Computed values

1. NbNiZn (P6_3/mmc): r2SCAN meta-GGA quadrupole coupling size (Ni) 6.28 MHz, highest NQR line (Ni) 3.14 MHz, field gradient Vzz (Zn) 3.16 ×10²¹ V/m², field gradient's asymmetry (Zn) 0.00, quadrupole coupling size (Zn) 9.33 MHz, highest NQR line (Zn) 2.80 MHz
2. Ta2Pd8Al (Immm): r2SCAN meta-GGA resistivity times mean free path along worst axis 63.2 ×10⁻¹⁶ Ω m²
3. NaPt3B (P6/mmm): r2SCAN meta-GGA volume 14.8 Å³/atom; vs lab value: volume 14.67 Å³/atom (diffraction)
4. YPd4Ga8 (I4/mmm): r2SCAN meta-GGA width of hyperbolic range 0.00 eV, mean interband ε2 from 800 to 2500 nm 39
5. Th6PSe3S2 (C2/m): r2SCAN+rVV10 wavelength (dip in reflectance) 410 nm, reflectance (dip in reflectance) 15 %
6. La2Ru3Si5 (P4/mnc): r2SCAN meta-GGA plasma frequency 1.71 eV, rms Fermi velocity 2.28 ×10⁵ m/s, resistivity times mean free path 42.5 ×10⁻¹⁶ Ω m², lowest plasma frequency 1.56 eV, highest plasma frequency 1.99 eV, resistivity times mean free path along best axis 33.9 ×10⁻¹⁶ Ω m²
7. filled skutterudite BaRu4Sb12: r2SCAN meta-GGA field gradient Vzz (Ba) 0.00 ×10²¹ V/m², field gradient Vzz (Ru) 4.67 ×10²¹ V/m², field gradient's asymmetry (Ru) 0.00, quadrupole coupling size (Ru) 52.0 MHz, highest NQR line (Ru) 15.6 MHz, field gradient Vzz (Sb) -18.1 ×10²¹ V/m²
8. Ca2Ag3InAl4 (P-4m2): r2SCAN meta-GGA colour CIELAB (L*) 80, colour CIELAB (a*) -1, colour CIELAB (b*) 7, colour CIELAB (C*) 7
9. ordered NiGe0.25Si0.75 (Pm): r2SCAN meta-GGA (remark: metallic, and in good metals electrons carry most of the heat) electronic thermal conductivity by Wiedemann Franz at 300 K (PBEsol) 78 W/(m K), bulk over shear modulus 2.02, longitudinal sound speed 6.56 km/s, transverse sound speed 3.58 km/s, mean sound speed 3.99 km/s, Debye temperature 516 K, minimum lattice thermal conductivity 1.4 W/(m K)
10. Ta2NbRu (P4/mmm): r2SCAN meta-GGA absorption of a small sphere in water (400 to 700 nm) 12 μm²/μm³, absorption of a small sphere in water (700 to 1350 nm) 3.8 μm²/μm³
11. MgHfAuIn (P4mm): r2SCAN meta-GGA width of hyperbolic range 0.00 eV, mean interband ε2 from 800 to 2500 nm 34
12. In5Te (Cmmm): r2SCAN meta-GGA density 6.85 g/cm³
13. AuSn4Se2S (P2/m): r2SCAN+rVV10 elastic constant (C11) 103 GPa, elastic constant (C12) 35.9 GPa, elastic constant (C13) 59.3 GPa, elastic constant (C22) 88.7 GPa, elastic constant (C23) 47.0 GPa, elastic constant (C33) 87.0 GPa
14. Nb6NiAs2 (P-62m): r2SCAN meta-GGA volume 16.6 Å³/atom
15. Y2RuZn2 (C2/m): r2SCAN meta-GGA absorption of a small sphere in water (400 to 700 nm) 18 μm²/μm³, absorption of a small sphere in water (700 to 1350 nm) 5.3 μm²/μm³
16. Sr2IrPtGa4 (Amm2): r2SCAN meta-GGA energy of formation -0.72 eV/atom
17. Sr2Pd3CuGe4 (P-4m2): r2SCAN meta-GGA unscreened plasma energy of free electrons 4.88 eV, least unscreened plasma energy over polarisations 4.74 eV, lowest plasmon 13.98 eV, plasmonic quality −ε1/ε2 at 633 nm 0.45, sunlight absorbed by an opaque piece 41 %, daylight through a 10 nm film 51 %
18. Sr2MgN2 (Ibam): r2SCAN meta-GGA (remark: elastically unstable) elastic constant (C44) -12.2 GPa, elastic constant (C55) -2.4 GPa, elastic constant (C66) 53.4 GPa
19. PbMgNiF6 (P-31c): r2SCAN+U field gradient Vzz (Ni) 0.35 ×10²¹ V/m², field gradient's asymmetry (Ni) 0.00, quadrupole coupling size (Ni) 1.37 MHz, highest NQR line (Ni) 0.685 MHz, field gradient Vzz (F) -5.19 ×10²¹ V/m², field gradient's asymmetry (F) 0.82
20. quartz-type BAsO4 (P3_121): HSE06 hybrid DFT computed least direct gap 6.67 eV, computed band gap with spin-orbit coupling 6.57 eV
21. Nb2Fe (I4/mcm): r2SCAN meta-GGA log moment slope with log volume 2.21, hydrostatic bulk modulus 177 GPa
22. CeNiBeP2 (I-4m2): r2SCAN meta-GGA nearest neighbours (Be–P) 2.24 Å, nearest neighbours (Ni–P) 2.24 Å, nearest neighbours (Ce–P) 3.03 Å
23. Ba3RhAu2 (Pnma): r2SCAN meta-GGA energy of formation -0.59 eV/atom
24. Na2CuScF7 (Pnma): r2SCAN+U largest spin moment within a sphere 0.81 μB, mean spin splitting in the top 1 eV of filled states 0.004 eV, mean spin splitting in the bottom 1 eV of empty states 0.001 eV, best other order less best altermagnet 0.0 meV per magnetic atom